Simulation summary

[PET-OMAD-S (machine-learned potential)] Sc3Pd2PtSn3 (P-6): average volume per atom = 18.9 Å3/atom
[r²SCAN] orthorhombic ordered In0.125Ga0.625Al0.25P0.25As0.75 (#42): average volume per atom = 22.8 Å3/atom
[rigid-ion Morse (force field)] tetragonal O6TiZr2 (#136): average volume per atom = 12.0 Å3/atom
[MACE-MPA-0 (machine-learned potential)] orthorhombic O2Pb (#62): average volume per atom = 13.9 Å3/atom [experiment: O2Pb (P42/mnm): volume = 13.88 Å³/atom (diffraction)]